PBE+D3(BJ) run on Pt1 Se4 Ta1 in C2/m finished: volume per atom = 21.7 Å³ per atom
SevenNet-0 (machine-learned potential) run on Hf1 O6 Pb2 Ti1 in P4/mmm finished: lowest Γ-point phonon frequency excluding acoustic modes (imaginary reported as negative) = -252.5 cm⁻¹
DFT (LDA) run on Pt finished: length of lattice vector a = 3.889 Å, volumetric mass density = 22.02 g/cm³, average nearest-neighbor distance = 2.750 Å [experimental value: a = 3.924 Å (fcc), density 21.4 g/cm³ (fcc, 293 K)]
PET-MAD-S 1.6 (machine-learned potential) run on ordered Mg0.5Zn0.5F2 in Cmmm, uniaxial [010] strain of +0.8% finished: lowest Γ-point phonon frequency excluding acoustic modes (imaginary reported as negative) = 76.67 cm⁻¹
DFT (PBEsol) run on YNbO4 in Pmn21 (remark: doubtful) finished: electron effective mass = 3.85 m_e
MACE-MPA-0+D3(BJ) (machine-learned potential) run on RbBa4Sb3O in I4/mcm finished: volume per atom = 35.3 Å³ per atom
PET-MAD-S 1.6 (machine-learned potential) run on Al1 N2 Ti1 in P-4m2 finished: B_0 = 194 GPa
TPSS run on Cd1 Hf2 in I4/mmm finished: volume per atom = 21.3 Å³ per atom
MACE-MPA-0 (machine-learned potential) run on Cd3 Mg1 O8 Zn4 in P3m1, uniaxial [0001] strain of +0.5% finished: energy difference ΔE with respect to the unstrained lattice = 0.138 meV per atom, σ (uniaxial, tension positive) = 0.635 GPa
PBE+D3(BJ) run on VMoSSe3 in P3m1 finished: mean density of states in a window of roughly ±0.2 eV centred on E_F = 0.232 states/eV per atom, spin polarization around the Fermi energy = -23.58 %, largest on-site spin moment = 0.833 μ_B
DFT (r2SCAN) run on Cr2 Hf1 N4 W1 in P3m1 (remark: doubtful) finished: mean density of states in a window of roughly ±0.4 eV centred on E_F = 0.549 states/eV per atom
WC run on rock-salt HfN in Fm-3m finished: mean density of states in a window of roughly ±0.2 eV centred on E_F = 0.304 states/eV per atom, average electron speed at the Fermi level = 10.88 10⁵ m/s